According to PBEsol, HgBa2Ca2Cu3O8 (space group P4/mmm) (+2.4% uniaxial strain along [100], other dimensions held) has a computed electronic band gap of 0.0 eV.
At the PBEsol level, V2N (space group P42/mnm) shows a computed electronic band gap of 0.0 eV.
According to PBEsol, LiCaGaAs2 (space group P3m1) has a bulk elastic modulus of 51 GPa.
At the PBEsol level, CrInF5 (space group Immm) shows an E_f of -2.3 eV atom⁻¹.
According to BLYP, RuCo (space group R-3m) (remark: not the ground state; doubtful: it includes the strain energy of another functional's geometry) has an energy difference ΔE with respect to the P3m1 phase of 67.10 meV atom⁻¹.
At the WC level, L11 NiCu shows a net magnetization of 0.1 μB/atom.
At the PBE level, CuGaSiO4 (space group Cc) (biaxially strained by +1% in the (001) plane, cell otherwise fixed) shows a computed lowest direct bandgap of 1.028 eV.
According to MACE-MPA-0 (machine-learned potential), Ru5Pt3 (space group P-6m2) (+2.4% (0001) biaxial strain) has an energy difference ΔE with respect to the unstrained lattice of 29.27 meV atom⁻¹ and an average in-plane normal stress (+ tensile, − compressive) of 12.54 GPa.
According to r2SCAN, ZrTi6N7 (space group C2/m) (+1.6% (001) biaxial strain) has an average volume per atom of 10 A^3/atom.
At the PBEsol level, Zn2SnGeO6 (space group C2/m) (-1% uniaxial strain along [001]) shows a CBM effective mass of 0.22 mₑ.
At the PBEsol level, InGa2AlSe6 (space group R3) (+1.6% biaxial strain in the (0001) plane) shows an energy difference ΔE with respect to the unstrained lattice of 4.882 meV atom⁻¹ and an average in-plane normal stress (+ tensile, − compressive) of 2.235 GPa.
At the PET-OMat-S (machine-learned potential) level, Fe2Mo (space group P6_3/mmc) (+2% (10-10) biaxial strain) shows an average volume per atom of 12 A^3/atom.
According to PET-OMAD-S (machine-learned potential), a freestanding sheet of ordered Sn0.5Ge0.5S has a mean in-plane stiffness (2D Young's modulus) of 29.69 N/m.
At the MACE-MPA-0 (machine-learned potential) level, VMoN2 (space group P-3m1) shows an average volume per atom of 10 A^3/atom.
According to mBJ, TiO2 (space group P3_121) (+1% axial strain along [11-20] at fixed cross-section) has a CBM effective mass of 1.38 mₑ. In the lab, unstrained TiO2 (anatase, I41/amd) shows an electron mass of 1 m_e (approximate).
At the r2SCAN level, LaYIn2O6 (space group P3m1) (external pressure of 9 GPa) shows a harmonic average of the effective mass of holes over crystal directions of 3.803 mₑ.
According to MACE-MPA-0 (machine-learned potential), ordered KTa0.5Nb0.5O3 (space group Fm-3m) has a G_VRH of 107.3 GPa, a VRH Young's modulus of 265.1 GPa, a single-crystal elastic constant C11 of 356.8 GPa, a single-crystal elastic constant C12 of 71.83 GPa, a single-crystal elastic constant C44 of 88.66 GPa and a VRH Poisson's ratio of 0.235.
At the PBE+D3(BJ) level, CdCl2 (space group R-3m) (+1% (0001) biaxial strain) (remark: without LO-TO splitting) shows a highest-frequency Γ mode without LO–TO splitting of 220 cm^-1.
At the PET-OMat-S (machine-learned potential) level, Li2GeWO6 (space group R-3) (+1.2% (10-10) biaxial strain) shows an energy difference ΔE with respect to the unstrained lattice of 3.060 meV atom⁻¹ and an average in-plane normal stress (+ tensile, − compressive) of 4.079 GPa.
According to PBEsol, OsRuAl4 (space group C2/m) has an average volume per atom of 14 A^3/atom.
At the AM05 level, Fe5Rh4Co (space group P4/m) shows an electronic DOS in a window of about ±0.2 eV centered on the Fermi energy of 0.952 states/eV per atom, a DOS spin polarization near EF of -75.12 % and a maximum local spin moment of 3.152 Bohr magnetons.
At the PBEsol level, WGa2B2 (space group Imm2) shows a D_calc of 9.290 g/cm^3, a mean nearest-neighbor separation of 2.035 Å, a cell length a of 3.204 Å, a unit-cell edge length b of 6.964 Å, a c lattice constant of 5.526 Å and an average distance from the Ga site to its 7 nearest neighbors of 2.425 Å.
At the r2SCAN level, AlNbO4 (space group Pbcn) (-1.2% (001) biaxial strain) shows a cell length a of 4.424 Å, a unit-cell edge length b of 11.16 Å, a c lattice constant of 4.809 Å, a D_calc of 5.142 g/cm^3, a mean nearest-neighbor separation of 1.880 Å and a d_min(Nb–first shell) of 1.903 Å.
At the Vashishta (force field) level, 21R-SiC (space group R3m) (+0.8% biaxial strain in the (0001) plane) shows an average volume per atom of 10 A^3/atom. Experiment gives unstrained SiC (P3m1) a volume of 10.34 Å³/atom (diffraction).
At the PBEsol level, Ga2AlNAs2 (space group P3m1) shows a D_calc of 4.984 g/cm^3, a mean nearest-neighbor separation of 2.197 Å, a cell length a of 3.706 Å, a c lattice constant of 9.250 Å and an average distance from the N site to its 4 nearest neighbors of 2.129 Å.
According to LDA, CuIn2GeO6 (space group P-6m2) (biaxially strained by +3% in the (11-20) plane, cell otherwise fixed) has a net magnetization of 0.1 μB/atom.
At the PBEsol level, GeSn5 (space group P3m1) (-4.5% uniaxial strain along [0001]) shows a mean transverse strain ε_trans of 1.225 %.
According to revTPSS, VSnO4 (space group Cmmm) has a maximum local spin moment of 0.987 Bohr magnetons.
According to PBE, HfTi2Nb2N5 (space group R3m) (+2% axial strain along [0001] at fixed cross-section) (remark: doubtful) has an electronic DOS in a window of about ±0.2 eV centered on the Fermi energy of 0.400 states/eV per atom.
According to HSE06+D3(BJ), Mg2CdAsCl3 (space group P4/mmm) has a computed lowest direct bandgap of 1.675 eV.
At the LDA level, Mn2AuPdNi4 (space group Pmmm) (remark: doubtful: it includes the strain energy of another functional's geometry) shows an E_f of 0.0 eV atom⁻¹.
According to PET-MAD-S 1.6 (machine-learned potential), ordered Sb0.5P0.5AsAl (space group Cm) has a lowest q = 0 optical phonon frequency ν_opt (minus sign if imaginary) of 79.74 cm^-1.